Simulation summary

| crystal | symmetry | case | theory | remark | mean density of states in a window of roughly ±0.2 eV centred on EF [states/eV per atom] | spin polarisation of the electronic states near the Fermi level [%] | maximum site-projected spin moment [μB] | experiment |
|---|---|---|---|---|---|---|---|---|
| intermetallic CaMnBi2 | P4/nmm, #129 | strained +3% in shear between [110] and [001] | GGA-PBEsol | not the ground state | 0.679 | -17.76 | 3.646 | CaMnBi2 (P4/nmm): ordered moment = 3.73 μB (for Mn, at 10 K, by neutron diffraction, on a powder) |